Simulation summary

Mg5Se3Te2 (Imm2, No. 44) | PBEsol+D3(BJ) | computed band gap 2.0 eV
Ca2GeSiN4 (I-4, No. 82) | HSE | computed band gap 5.1 eV
CoRhIn2O8 (P-1) | HSE | computed band gap 0.0 eV
O (Cmcm, No. 63) | BLYP+D3(BJ) | computed band gap 1.0 eV
Al2BiLaO6 (R3, No. 146) | HSE | computed band gap 4.7 eV
Al6P5As (P3m1, No. 156) | HSE03 | computed band gap 1.8 eV
Cd3GeN (Pm-3m) | N12 | computed band gap 0.0 eV
Cu3CsSSe (P3m1, No. 156) | HSE03 | computed band gap 2.6 eV
perovskite TaKO3 | MGGAC | computed band gap 2.7 eV; vs lab value: band gap = 3.5 eV (perovskite, approximate)
NaSrBi (F-43m) | DD-PBE0 | computed band gap 1.4 eV
Ti2N (P-3m1, No. 164), on the lattice of Hf2N | HSEsol | computed band gap 0.0 eV
CdZnSSe (R3m), -3% uniaxial strain along [0001] | HSE | computed band gap 1.8 eV; vs lab value: Cd0.5Zn0.5S0.5Se0.5 (wurtzite, P63mc): band gap = 2.45 eV (film, 300 K, optical transmission)
Ga4Mg4P3N (I4mm, No. 107) | HSE | computed band gap 0.0 eV
In5Ga2Sb3As4 (R3m) | r2SCAN50 | computed band gap 1.4 eV
β-Sn, +1.5% uniaxial strain along [100] | HSE | computed band gap 0.0 eV; vs lab value: unstrained Sn (I41/amd): band gap = 0 eV (a metal, no gap)
Cu3Ir2 (C2/m, No. 12) | OFR2 | computed band gap 0.0 eV
Sr2OIBr (Ima2, No. 46) | HSE | computed band gap 4.6 eV
Ru2CaGe2 (I4/mmm, No. 139) | LAK | computed band gap 0.0 eV
Cr4La2SiGe3C2 (I4mm, No. 107) | LDA+SOC | computed band gap 0.0 eV
InAl3N2As2 (P3m1), +3.6% shear strain between [1-100] and [11-20] | HSE | computed band gap 0.0 eV
LiTeF6 (Fm-3m, No. 225) | HSE | computed band gap 0.0 eV
Al5Rh4Nb (P4/mmm, No. 123) | SCAN | computed band gap 0.0 eV
Bi2TmO4Br (P4/mmm, No. 123), +1.5% biaxial strain in the (001) plane | PBEsol+U+SOC | computed band gap 0.9 eV
SnPb2SiO8 (C2/m), on the lattice of SnGe2SiO8 | GGA-PBEsol (remark: doubtful: two programs disagree under PBEsol) | computed band gap 1.6 eV
Sn2ZrS2Se4 (C2/m, No. 12) | HSE | computed band gap 0.9 eV
ScRb2KCl6 (R-3, No. 148) | WC | computed band gap 4.1 eV
K4SSe (R-3m) | mBJ | computed band gap 4.6 eV
antiperovskite Mg3NBi, at 5 GPa | HSE | computed band gap 1.4 eV
SrBaRb2Sb2 (P-4m2, No. 115) | HSE | computed band gap 1.5 eV
LaLiTe2 (R-3m, No. 166) | optB88-vdW | computed band gap 1.1 eV
Ba2SrAg (P4mm), on the lattice of Ba2SrZn | HSE | computed band gap 0.0 eV
NiPt5Si3 (Amm2, No. 38) | GGA-PBEsol | computed band gap 0.0 eV